First-principles data

Formula; Symmetry; Case; Functional; Remark; Result; measured
stannite Cu2ZnGeS4; I-42m, #121; -; HSE06; -; theoretical smallest direct gap 1.703 eV; band gap = 2.25 eV (stannite, 300 K, direct)
ordered CsPbI1.5ClBr0.5; Amm2, #38; -; BEEF-vdW; doubtful: the cell and its end members may not have kept one structure; energy of mixing from Cs2Pb2Cl5Br and Cs2Pb2I5Br in the Amm2 structure 7.289 meV/atom; -
Ti3Sn; Pm-3m; -0.5% uniaxial strain along [111]; rSCAN; doubtful; mean Fermi velocity 1.896 10⁵ m/s; -
Y4Pt3Pd; P4/mmm, #123; -; PBEsol; -; "lowest optical phonon at the zone centre (negative if imaginary) 29.26 cm⁻¹; resistivity from phonons at 300 K (in the basal plane) 12.57 μΩ cm; resistivity from phonons at 300 K (along c) 12.03 μΩ cm; electron-phonon coupling constant λ 0.387; electrons' mean free path at 300 K 8.181 nm"; -
HgZnSn2Sb4; I-4; at 4.5 GPa; HSE06; -; theoretical band gap 0.4 eV; -
ordered Ge0.6Si0.4; R-3m, #166; -; r2SCAN+SOC; -; energy of formation 0.0 eV per atom; -
Sc2MnAgC; P4/mmm, #123; uniaxial strain ∥ [001]: +1.5%; HSE06; -; net moment 0.0 μB per atom; -
V2TaC2; C2/c; -; MACE-MPA-0 (machine-learned potential); -; bulk modulus 262 GPa; -
epsilon-InSe; -; +2.4% strain along [0001], no Poisson relaxation; LDA; without LO-TO splitting; top optical phonon 230 cm⁻¹; unstrained InSe (P-6m2): highest zone-centre phonon = 226 cm⁻¹ (Raman scattering)
GaSnSb; P-3m1, #164; uniaxial strain ∥ [1-100]: -3%; LAK; -; density of states within about 0.2 eV of the Fermi level 0.015 states/eV per atom; -
CoAu3; R-3m; -; PBEsol; -; "density of states within about 0.2 eV of the Fermi level 0.850 states/eV per atom; mean Fermi velocity 3.912 10⁵ m/s; spin polarisation near the Fermi level -66.17 %; shear modulus (Hill average) 33.76 GPa; Young's modulus (Hill average) 95.24 GPa; elastic constant C11 238.8 GPa"; -
In2NAs; Pmc2_1, #26; -; MACE-MPA-0 (machine-learned potential); -; volume 22 Å³ per atom; -
Nb3AlC2N2; P3m1; -; HISS+SOC; -; theoretical band gap 0.0 eV; -
ordered Mg0.25Cd0.25Hg0.5S; Cm, #8; -; PBEsol; -; energy of formation -0.6 eV per atom; -
VFeP; P6_3/mmc, #194; -; LDA; -; density of states within about 0.2 eV of the Fermi level 1.087 states/eV per atom; -
NaLiCdO2; C2/m, #12; -; HSE06; -; "shortest distance from Cd to its first shell of neighbours 2.115 Å; longest distance from Cd to its first shell of neighbours 2.154 Å"; -
ordered Ta0.25Nb0.75C; Pm-3m, #221; -; WC; -; density of states within about 0.2 eV of the Fermi level 0.363 states/eV per atom; -
AgInGeSe4; I-4, #82; -; DD-r2SCANH; -; theoretical smallest direct gap 2.139 eV; -
B19 WIr; Pmma; +1.5% biaxial strain in the (100) plane; r2SCAN; without LO-TO splitting; top optical phonon 180 cm⁻¹; -
Ca2Y4Pt5Au; I4/mmm, #139; -; PBEsol; -; energy of formation -1.0 eV per atom; -
TiSiO4; P2/c, #13; -; r2SCAN+rVV10; -; energy of formation -3.1 eV per atom; -
GaAl2NAs2; Imm2, #44; -; HSE06; doubtful; theoretical smallest direct gap 0.572 eV; -
wurtzite GaP; -; (11-20) biaxial strain, ε = +1%; r2SCAN; -; strain normal to the (11-20) plane -0.483 %; -
Li2YGaTe4; I-4, #82; -; HSE06; doubtful; hole mass (harmonic mean over directions) 3.125 m_e; -
RbCdInBr6; P312, #149; -; r2SCAN+D3(BJ)-ATM; -; volume 36 Å³ per atom; -
YZrCu2Al2; P-6m2, #187; using the YZrCu2Ga2 cell parameters; HSE06; -; theoretical band gap 0.0 eV; -
CoCu2; P-62m, #189; -; HISS; -; net moment 0.7 μB per atom; -
SiSe2F5; C2/m, #12; shear strain of +0.75% between the [100] and [010] directions; rVV10; without LO-TO splitting; top optical phonon 780 cm⁻¹; -
ordered Ge0.625Si0.375; Cm, #8; (010) biaxial strain, ε = -2%; PET-OMat-S (machine-learned potential); -; volume 22 Å³ per atom; -
CaZrSiGeO7; P1, #1; -; r2SCAN; -; highest zone-centre vibration of the computed cell 942.9 cm⁻¹; -
Mo2B3; Imm2, #44; -; HSE06; -; theoretical band gap 0.0 eV; -
Rb2PdTeSe; Imm2, #44; -; TASK; -; mean electron mass 0.65 electron masses; -